Simulation summary

formula	symmetry	case	functional	calculated E_g [eV]	experimental value
hexagonal diamond silicon	No. 194	-1% biaxial strain in the (10-10) plane	HSE06@PBE	0.82	unstrained Si (4-layer polytype, P63/mmc): band gap = 1.2 eV (optical transmission)
CaO₂Zn	No. 160	-	HSE06@PBE	3.20	-
AlCu₃In₂O₆	No. 12	+3% uniaxial strain along [001]	PBEsol+D3	0.62	-
Li₂NbO₆Ta	No. 146	+1.6% biaxial strain in the (0001) plane	DFT (LDA)	3.44	-
As₂Ga₃P	No. 9	-	revPBE	0.50	-
KHS	P21/m	-	HSE06@PBE	4.47	-
GeSc₄SnTe₈	No. 21	+3% biaxial strain in the (001) plane, other dimensions held	DFT-PBE	0.30	-
CrN₃NbTi	No. 156	-2% biaxial strain in the (0001) plane	DFT-PBEsol	0.00	-